At the r²SCAN+SOC level, monoclinic Pd$_8$Au$_2$Te(110) surface in C2/m (t$_{film}$ = 7.8 Å) shows a calculated bandgap energy of 0.00 eV.
At the optB88-vdW level, orthorhombic La$_2$Sc$_2$HfZrPt$_4$ in C222 shows a calculated bandgap energy of 0.00 eV.
At the PBEsol+SOC level, tetragonal RhCo$_3$ in P4/mmm shows a calculated bandgap energy of 0.00 eV.
According to HSE06+D3(BJ), an ultrathin sheet of rhombohedral HfTe$_2$ in R-3m (1L) (remark: doubtful) has a calculated bandgap energy of 0.21 eV.
At the GAM level, rhombohedral Mg$_4$Pt$_3$ in R-3m shows a calculated bandgap energy of 0.00 eV.
At the DFT-HSE06 level, the (100) surface of Sc5S2 in C2/c (14.5 Å film) shows a calculated bandgap energy of 0.00 eV.
At the DFT-r2SCAN level, rhombohedral CoPt$_3$Ni$_3$ in R3m shows a calculated bandgap energy of 0.00 eV.
At the rVV10 level, 1T-TaTe$_2$ in P-3m1 shows a calculated bandgap energy of 0.00 eV. As measured, TaTe2 (C2/m) has a band gap of 0 eV (metallic, no gap).